| formula | symmetry | case | experiment | functional | remark | result |
|---|---|---|---|---|---|---|
| CoNbSe4 | P-6m2 | -1% biaxial strain in the (0001) plane | - | vdW-DF-C09 | - | theoretical bandgap energy 0.00 eV |
| ordered W0.5Mo0.5O3 | No. 11 | (001) in-plane biaxial strain of -1% | - | rVV10 | - | hole effective mass (harmonic mean over directions) 1.717 m_0; strain energy 2.284 meV/atom; mean biaxial stress (tension positive) -2.886 GPa |
| ellisite (Tl3AsS3) | - | under 6 GPa pressure | - | GW (G₀W₀@PBEsol) | - | theoretical bandgap energy 0.74 eV |
| wurtzite indium phosphide | - | ε_[0001] = -1%, uniaxial | - | r2SCAN+D4 | - | strain energy 0.971 meV/atom; σ (uniaxial, tension positive) -1.218 GPa |
| Ni3CoTi4Si4 | No. 6 | (001) in-plane biaxial strain of -1% | - | PBE | - | longest center-to-vertex distance in the Si coordination polyhedron 2.625 Å; (001) out-of-plane strain 0.762 % |
| AlIn2YO6 | No. 146 | ε_[0001] = +1.6%, uniaxial | - | r2SCAN | - | average strain perpendicular to the loading direction -0.386 % |
| chalcopyrite magnesium germanium phosphide | - | - | - | PBE | doubtful | electron band mass 0.43 m_0 |
| Co2Ni3Si10 | C2/m | -2% biaxial strain in the (001) plane | - | PET-OMat-S (machine-learned potential) | - | mean atomic volume 12.8 Å^3/atom |
| AlGaScN3 | No. 107 | ε_[110] = -3%, uniaxial | - | MACE-MPA-0 (machine-learned potential) | - | strain energy 6.328 meV/atom; σ (uniaxial, tension positive) -6.789 GPa |
| ZrMgLi2O4 | No. 119 | ε_[001] = +0.8%, uniaxial | - | optB86b-vdW | - | mean atomic volume 10.0 Å^3/atom |
| CaZnPI | R3m | - | - | PBE | - | lowest optical phonon frequency at Γ (imaginary shown as negative) 66.32 cm^-1 |
| ordered Ge0.5Si0.5O2 | No. 4 | under 4 GPa pressure | - | HSE06@PBE | - | theoretical minimum direct band gap 6.558 eV |
| InSc2YN4 | No. 10 | - | - | PBE | - | cell parameter a 5.685 Å; length of lattice vector b 3.310 Å; c 5.751 Å; mass density 5.705 g/cm3; mean nearest-neighbour (NN) spacing 2.299 Å; lattice angle β of the conventional cell 109.8 ° |
| Ag3PS4 | I-42m | - | - | BLYP+D3(BJ) | - | lowest optical phonon frequency at Γ (imaginary shown as negative) -35.17 cm^-1 |
| ZrCrAgSe4 | No. 10 | - | - | r2SCAN | - | maximum local spin moment 3.135 Bohr magnetons |
| alpha-quartz SiO2 | P3221 | -1.6% biaxial strain in the (0001) plane | - | SCAN | doubtful: it includes the strain energy of another functional's geometry | strain energy 5.515 meV/atom |
| fcc iridium | - | (111) in-plane biaxial strain of -0.75% | unstrained Ir (Fm-3m): volume 14.15 Å³/atom (diffraction) | LDA | - | mean atomic volume 13.8 Å^3/atom |
| gallium selenide | - | atomically thin sheet | - | SevenNet-0 (machine-learned potential) | - | mean in-plane stiffness (2D Young's modulus) 51.81 N/m |
| Ag3PTe4 | No. 121 | - | - | PBEsol | - | mean atomic volume 29.4 Å^3/atom |
| ordered Ga0.75Al0.25As | No. 8 | ε_[001] = +4.5%, uniaxial | - | PET-OMat-S (machine-learned potential) | - | strain energy 13.09 meV/atom; σ (uniaxial, tension positive) 3.943 GPa |
| GaYO3 | No. 194 | - | - | PBE | - | ΔEf -2.73 eV per atom |
| SnNiCu2 | No. 63 | (001) in-plane biaxial strain of -1% | - | PBE | - | mean density of states in a window of roughly ±0.2 eV centred on EF 0.450 states/eV per atom; strain energy 1.905 meV/atom; mean biaxial stress (tension positive) -1.979 GPa |
| Au3CsO2 | No. 164 | in the unit cell of CsAg3O2 | - | HSE06+D3(BJ) | - | theoretical minimum direct band gap 2.438 eV |
| orthorhombic TiLa2O5 | - | - | volume 15.47 Å³/atom (diffraction) | PBEsol | - | mean atomic volume 15.2 Å^3/atom |
| Zr2Sr3O7 | No. 139 | - | - | PBEsol | - | theoretical bandgap energy 3.12 eV |
| Zr2GeSiO8 | No. 82 | - | - | AM05 | - | theoretical minimum direct band gap 4.135 eV |
| InGe2GaSe5 | P3m1 | - | - | rVV10 | - | mean atomic volume 24.3 Å^3/atom |
| cobalt(II) selenide | No. 194 | under 6 GPa pressure | - | PBEsol | - | lowest optical phonon frequency at Γ (imaginary shown as negative) 113.8 cm^-1 |
| MgSnCdO3 | No. 99 | under 6 GPa pressure | - | r2SCAN | - | hole effective mass (harmonic mean over directions) 0.620 m_0 |
| ordered Ga0.5Al0.5N | No. 156 | ordered P3m1 structure with 33% unlike-atom pairs | - | HSE06@PBE | - | theoretical bandgap energy 4.11 eV |
| Fe6CoPt | No. 166 | - | - | PBEsol | - | mean density of states in a window of roughly ±0.2 eV centred on EF 0.660 states/eV per atom; electron spin polarization in an energy window around EF -37.15 %; maximum local spin moment 2.737 Bohr magnetons |
| ordered CoSi0.5Ge0.5 | No. 26 | ε_[100] = -1.6%, uniaxial | - | PBE | - | cell parameter a 2.996 Å; length of lattice vector b 6.111 Å; c 5.403 Å; mass density 7.338 g/cm3; mean nearest-neighbour (NN) spacing 2.309 Å; shortest Ge nearest-neighbour distance 2.334 Å |